Calculated properties

Formula, Symmetry, Case, Theory, Remark, Result, experiment
HfTiSi4, P2/c, -, GGA-PBE, doubtful: it includes the strain energy of another functional's geometry, formation energy -0.52 eV/atom, -
In₃GaSe₃S, Cm, "two-dimensional structure, 1L nanosheet", r²SCAN+D3(BJ), -, mean electron effective mass 0.23 m_e, -
Au₂PbP₂, Cmcm, "neutral phosphorus-site vacancy (V_{P}), relative to the pure elements, supercell of 30 atoms", PBE+D3(BJ), doubtful: it includes the strain energy of another functional's geometry, formation energy 2.61 eV, -
stishovite (silicon dioxide), -, "(100) surface, thickness t = 10.6 Å", r²SCAN, -, electron affinity 3.72 eV, SiO2 (amorphous): electron affinity = 0.9 eV (298 K)
MnFeAl₂Sn₂(001) slab, P-4m2, thickness t = 6.0 Å, GGA-PBEsol, -, net magnetic moment 0.49 μB/atom, -
cadmium(II) oxide, F-43m, "neutral oxygen-site vacancy (V_{O}), O-rich environment, 32 atoms per supercell", LDA, doubtful: it includes the strain energy of another functional's geometry, formation energy 3.56 eV, -
BiSbSeTe2, Cm, "(010) surface, 4.2 Å film", PET-MAD-S 1.6 (machine-learned potential), -, surface energy 0.19 J/m2, -
Mg4ZnO5, C2/m, "(110) surface, 5.6 Å film", GGA-PBEsol, -, ionization energy 4.80 eV, -
Sc2ZnGeO6, R3, -, SevenNet-l3i5 (machine-learned potential), -, bulk modulus 115 GPa, -
C49-titanium disilicide, -, -, GGA-PBE, -, density of states within about 0.2 eV of the Fermi level 0.270 states/eV per atom, -
HfZr₂S₆, -, "neutral zirconium-site vacancy (V_{Zr}) in a sheet, 27 atoms/cell", r²SCAN, -, theoretical widest gap near the Fermi level 1.656 eV; theoretical gap between filled and empty levels 1.656 eV, -
InSe, R3m, "sheet, 3 layers", PET-MAD-S 1.6+D3(BJ) (machine-learned potential), -, cleavage energy 0.32 J/m2, -
Ga₂AlAs₃, P2₁, "neutral aluminum antisite on the arsenic site (Al_{As}) (next to 1 Al and 3 Ga), 24 atoms/cell", r²SCAN, -, mean outward shift of the defect site's first shell of neighbours 0.047 Å; largest shift of a host atom 0.119 Å, -
ordered InSe₀.₅S₀.₅, R3m, "two-dimensional structure, thickness of 2 layers", LDA, doubtful, ionization energy 6.22 eV, -
CsNC(010) slab, Amm2, thickness t = 11.5 Å, r²SCAN+D4, -, electron affinity 1.10 eV, -
hexagonal tungstic oxide, P6/mmm, -, r²SCAN, -, lattice constant a 7.381 Å; lattice constant c 3.797 Å, "a = 7.298, c = 3.899 Å (powder, diffraction)"
phi-AgIn₂(101) slab, -, thickness t = 6.7 Å, WC, doubtful, density of states within about 0.2 eV of the Fermi level 0.491 states/eV per atom, -
orthorhombic calcium chloride, Pnnm, "antimony-on-calcium substitution (Sb_{Ca}), x_Sb = 25%", HSE06@PBE, -, theoretical widest gap near the Fermi level 2.165 eV; theoretical gap between filled and empty levels 1.444 eV; net spin moment of the cell 1 μB; largest spin moment on one atom 0.348 μB, "undoped CaCl2 (Pnnm): band gap = 10.5 eV (single crystal, XPS and quantum yield)"
ordered Sn₀.₂₅Si₀.₇₅C, P3m1, "gallium-on-tin substitution (Ga_{Sn}), +1.5% biaxial strain in the (0001) plane (indexed on the ordered cell), 1 in 4", GGA-PBE, doubtful, substitution energy -0.58 eV, -
SrPbHf2O6, I-42m, "(100) surface, 5.7 Å film", GGA-PBEsol, -, electron affinity 1.35 eV, -
InGa₅P₃As₃, Pm, -, PBE+SOC, doubtful: it includes the strain energy of another functional's geometry, formation energy -0.33 eV/atom, -
BiAsSb₂Se₃Te₃, Pm, -, PBE+D3(BJ), -, volume 28.4 Å³/atom, -
PbSnI₂Br₂, -, two-dimensional structure, GGA-PBEsol, -, energy of mixing from PbSnBr4 and PbSnI4 as such sheets 5.820 meV/atom, -
TiTaSi₄, Amm2, -, GGA-PBE, -, density of states within about 0.2 eV of the Fermi level 0.433 states/eV per atom, -